Calculated properties

r2SCAN+rVV10 predicts that Bi4Te5S (space group No. 166) has a V/N of 33.4 Å³ per atom.

r²SCAN predicts that GaAlB2O6 (space group No. 148) has a mass density of 4.32 g cm⁻³, a formation energy ΔEcp relative to the most competing phases of -1 meV/atom and a crystal binding energy relative to isolated atoms of 6.21 eV/atom.

r2SCAN+rVV10 predicts that Al4SnGeSb4 (space group R3m) has a K0 of 57 GPa.

r²SCAN gives Ta2AgKSi4O14(1 0 0) surface (space group No. 4) an E_vac − E_VBM of 6.47 eV.

r²SCAN gives LuAlO3 (lutetium orthoaluminate) (space group No. 185) a net spin moment of 0.00 Bohr magnetons per atom.

r²SCAN predicts that Ti2TaNb4 (space group R-3m) has a maximum magnetic moment on an individual atom of 0.64 Bohr magnetons, a volume magnetization μ0M of 0.14 T, a spin polarization ratio at the Fermi energy (absolute value) of 14 % and an energy by which FM order is favored over the best competing order of 6 meV per magnetic atom.

r2SCAN+rVV10 predicts that Ga2O2NCl5(3 0 2) surface (space group No. 2) has a surface energy per unit area of 0.11 J/m2.

r²SCAN gives Zr3Al3N (space group Fd-3m) a mass density of 5.31 g cm⁻³, a formation energy ΔEcp relative to the most competing phases of 38 meV/atom, a crystal binding energy relative to isolated atoms of 5.60 eV/atom and a DOS at the Fermi level of 0.47 per eV per atom.

r2SCAN+U+rVV10 gives the (0001) surface of CsNi2CoO6 (space group P-31m) (no spin) a surface energy per unit area of 0.49 J/m2.

r²SCAN predicts that β-Al2Ca3N4(1 0 1) surface has a surface energy per unit area of 1.17 J/m2.

HSE gives CuTeBr (space group No. 91) (carriers: electrons) a me* (HSE06, lightest direction) of 0.55 m_0, a HSE06 electron effective mass along the heaviest direction of 0.61 m_0, an assured electron density-of-states effective mass (HSE06) of 0.51 m_0, an electron complexity factor (HSE06) of 0.8, an assured HSE06 conduction-band complexity factor of 0.8 and a smallest HSE06-calculated vertical energy difference between the electron band and the next band near the CB edge of 0.24 eV.

r²SCAN predicts that Zn9Cu6Mg2Ca2 (space group No. 166) has a K0 of 84 GPa.

r²SCAN gives SnKSb (space group No. 186) (temperature: 600, carriers: electrons, doping: 19) an AMSET n-type PF_best/PF_worst at 600 K and the optimal doping for the best axis of 2.3, a maximum n-type thermoelectric figure of merit at 600 K for an assumed κL of 1.37, a CBM deformation potential E_def of 2.1 eV and an ε∞ (AMSET input) of 9.8.

r²SCAN predicts that Nb2ZrC3 (space group No. 164) has a mass density of 7.33 g cm⁻³, a formation energy ΔEcp relative to the most competing phases of 22 meV/atom, a crystal binding energy relative to isolated atoms of 7.65 eV/atom and a DOS at the Fermi level of 0.26 per eV per atom.

r²SCAN predicts that Ca7Si16O39 (space group No. 147) has a net spin moment of 0.00 Bohr magnetons per atom.

r2SCAN+U predicts that MoMgCa2O6 (space group No. 14) has a mass density of 4.28 g cm⁻³ and a formation energy ΔEcp relative to the most competing phases of 0 meV/atom.

HSE gives KTaO3 (potassium tantalum oxide) (space group No. 221) a calculated direct band gap of 4.24 eV, a calculated Eg (with SOC) of 3.45 eV, a mass density of 7.03 g cm⁻³ and a formation energy ΔEcp relative to the most competing phases of -65 meV/atom. Measurements on it find a smallest direct gap of 4.15 eV (295 K, spectroscopic ellipsometry), a band gap of 3.5 eV (perovskite, approximate) and a density of 7.015 g/cm³ (cubic, single crystal).

r²SCAN predicts that InRu3Sc2 (space group No. 164) has a G of 70 GPa and a Young's modulus of 183 GPa.

r²SCAN gives W3Ta2Si10 (space group No. 66) a net spin moment of 0.00 Bohr magnetons per atom.

DD-r2SCANH with spin-orbit coupling predicts that GaLa3O6 (space group No. 36) has an excess of the smallest direct bandgap over the fundamental bandgap at the DD-r2SCANH level of 0.13 eV.

r²SCAN gives Ga2Hf6O (space group No. 225) a mass density of 12.44 g cm⁻³, a formation energy ΔEcp relative to the most competing phases of 173 meV/atom and a crystal binding energy relative to isolated atoms of 5.97 eV/atom.

HSE gives zinc-blende ZnS (space group F-43m) a V/N of 20.0 Å³ per atom. Experimentally, it has a volume of 20.51 Å³/atom (diffraction).

r²SCAN predicts that Ca6CBi2 (space group No. 225) (temperature: 300) has a largest principal value of the r2SCAN BTE lattice thermal conductivity tensor at 300 K of 2.19 W/mK, an isotropic average of the lattice thermal conductivity tensor at 300 K without isotopic disorder (phonon Boltzmann equation, r2SCAN meta-GGA) of 2.21 W/mK, a four-phonon contribution to the total scattering rate of heat-carrying phonons at 300 K (BTE, r2SCAN) of 14.6 %, a MFP below which phonons contribute 50% of κ_lat at 300 K (r²SCAN, BTE) of 15.1 nm, a r2SCAN phonon thermal conductivity in the a direction at 300 K from Boltzmann transport theory of 2.19 W/mK and a κL along b at 300 K (r2SCAN, phonon BTE) of 2.19 W/mK.

HSE predicts that HfGeSe3 (space group No. 62) has a calculated band gap of 1.31 eV.

r²SCAN predicts that ZnPt4Si3 (space group No. 6) has a net spin moment of 0.00 Bohr magnetons per atom.

r2SCAN+U predicts that MoSiO4 (space group No. 141) (spin-unpolarized) has a mass density of 4.95 g cm⁻³.

r2SCAN+rVV10 gives the (010) surface of tetragonal SrTiO3 (space group I4/mcm) an E_vac − E_VBM of 6.57 eV. In the lab, SrTiO3 (cubic perovskite, Pm-3m) shows an ionisation energy of 7.5 eV ((001) face, photoelectron spectroscopy).

r2SCAN+rVV10 gives the (100) surface of Cs2TlInAs2 (space group Ibam) a surface energy per unit area of 0.31 J/m2.

Boltzmann equation in the hybrid HSE06 predicts that NaCuO2 (sodium cuprate(III)) (space group No. 38) (temperature: 300) has a mean phonon thermal conductivity at 300 K from Boltzmann transport with the HSE06 hybrid functional of 15.67 W/mK, a HSE06 lattice thermal conductivity along the least conductive direction at 300 K of 4.26 W/mK, a lattice thermal conductivity anisotropy κ_max/κ_min at 300 K (HSE06) of 8.7, a HSE06 average phonon linewidth-to-frequency ratio at 300 K of 2.5 % and a κC/(κP + κC) at 300 K (phonon BTE, HSE06) of 2.16 %.

GGA-PBEsol predicts that LiSc3Au4 (space group Im-3m) has a V/N of 18.1 Å³ per atom.

r²SCAN predicts that Sc3Hf4N8 (space group C2/m) has a V/N of 12.1 Å³ per atom.

r²SCAN predicts that Rh2Li3 (space group No. 194) (remark: the magnetic order is undecided) has a net spin moment of 0.00 Bohr magnetons per atom.